First-principles data

Q: What does HSE give for orthorhombic ordered Rb₂KAs₀.₂₅P₀.₇₅ (Imm2)?
A: The mixing energy relative to Rb₂KAs and Rb₂KP in the P63/mmc structure is 0.679 meV per atom.

Q: What does r²SCAN give for a neutral native Mg interstitial in rhombohedral MgAg₃Ga₃ (R3̄) (vs. pure elements, 28 atoms/cell)?
A: The defect formation energy is -0.69 eV.

Q: What does AM05 give for cubic Sr₂NiMoO₆?
A: The volume is 12.0 Å3/atom.
Experimentally, Sr2NiMoO6 (I4/m) has a volume of 12.16 Å³/atom (diffraction).

Task: estimate the TASK result for MgAg2GeSe4 (I-4).
Answer: directionally averaged hole effective mass (harmonic mean) 0.521 m_e

Task: estimate the GGA-PBEsol result for tetragonal Ti₆IrCo (I4/mmm).
Answer: shear sound speed (polycrystalline) 2.977 km s⁻¹ and Debye temperature from elastic constants 401.7 K

Task: estimate the GGA-PBEsol result for the (010) surface of ScIn2GaN4 (Cm) (8.0 Å film).
Answer: work function Φ 4.41 eV

Q: What does rev-vdW-DF2 give for a neutral Rh vacancy in tetragonal RhAl₃ (P4₂/mnm) (supercell size: 32 atoms)?
A: The electronic density of states near the Fermi level (within about 0.4 eV) is 0.240 states/eV per atom.

Task: estimate the GGA-PBEsol result for corundum-type V2O3 (R-3c).
Answer: electronic density of states near the Fermi level (within about 0.4 eV) 0.513 states/eV per atom, spin polarisation in the vicinity of the Fermi level 22.93 % and maximum site-projected spin moment 0.870 μB
Measurements on it find an ordered moment of 1.2 μB (for V).

Q: What does r2SCAN+SOC give for tetragonal ordered Ta₂W₀.₅Mo₂.₅ (P4/mmm)?
A: The electronic density of states near the Fermi level (within about 0.2 eV) is 0.530 states/eV per atom.

Q: What does GGA-PBEsol give for a Hg substitutional on In in trigonal HfPdIn (P31m) (substituted fraction x = 1/9)?
A: The substitution energy is 0.22 eV.

Task: estimate the r²SCAN result for trigonal TaWN₂ (112̄0) (P3m1) (6.0 Å slab) (remark: doubtful: the cells may differ in a second way, such as a distortion that only some of them made, so their differences needn't come from the stated change).
Answer: calculated E_gap 0.00 eV

Q: What does mBEEF give for monoclinic Pt₂Pd₄In (001) (C2/m) (12.5 Å slab)?
A: The calculated E_gap is 0.00 eV.

Task: estimate the GGA-PBEsol result for tetragonal ordered Ba₂Sr₀.₇₅Ca₀.₂₅NBi (I4/mmm).
Answer: mixing energy relative to Ba₂SrNBi and Ba₂CaNBi in the P4/mmm structure 0.428 meV per atom

Q: What does r²SCAN give for a Pb substitutional on Al in trigonal Ca₃Al₃Si₂NbO₁₄ (P321) (substituted fraction x = 1/6)?
A: The substitution energy is 7.38 eV.

Q: What does r2SCAN+SOC give for hexagonal Ba₂Pt₃Zn₆ (101̄0) (P6̄2m) (6.8 Å slab) (remark: doubtful: it includes the strain energy of another functional's geometry)?
A: The E_surf is 0.68 J/m².

Q: What does HISS give for triclinic In₂CrMnO₆ (P1)?
A: The calculated largest E_g near the Fermi energy is 3.400 eV, the calculated HOMO-LUMO energy gap ΔE_HL is 3.400 eV and the maximum site-projected spin moment is 3.531 μB.

Task: estimate the mBEEF result for monoclinic CaMgAg₄In₂ (C2/m).
Answer: electronic density of states near the Fermi level (within about 0.4 eV) 0.309 states/eV per atom

Q: What does r²SCAN give for the (100) surface of Au8In (C2/m) (8.6 Å film)?
A: The work function Φ is 4.96 eV.

Q: What does PET-OMat-S (machine-learned potential) give for rhombohedral Ni₂Cu₄Al (R3m)?
A: The Voigt–Reuss–Hill shear modulus is 56.17 GPa, the Hill-averaged Young's modulus is 149.5 GPa, the elastic stiffness c11 is 232.5 GPa, the elastic stiffness c12 is 104.4 GPa, the elastic stiffness c13 is 94.28 GPa and the elastic stiffness c33 is 272.8 GPa.

Q: What does r2SCAN+SOC give for an Au substitutional on Pt (next to 11 Pt and 1 Ti) in tetragonal TiPt₈ (I4/mmm) (dopant: Au, 4.17%)?
A: The electronic density of states near the Fermi level (within about 0.4 eV) is 0.806 states/eV per atom.

Task: estimate the r2SCAN+rVV10 result for rhombohedral Ta₃W₃Mo (R3m).
Answer: electronic density of states near the Fermi level (within about 0.4 eV) 0.581 states/eV per atom

Task: estimate the HSE result for a neutral In-on-Rh antisite in Ca2RhIn3 (R-3m) (24-atom cell, from the pure elements) (remark: doubtful: it includes the strain energy of another functional's geometry).
Answer: defect formation energy 0.84 eV

Task: estimate the SOGGA result for cubic ordered Mg₀.₇₅Zn₀.₂₅Se (P4̄3m).
Answer: static dielectric constant ε_0 8.0

Task: estimate the r²SCAN result for monoclinic ZnSi₃O₇ (Cc).
Answer: unit-cell parameter a 6.945 angstrom, b 7.867 angstrom and c lattice constant 9.155 angstrom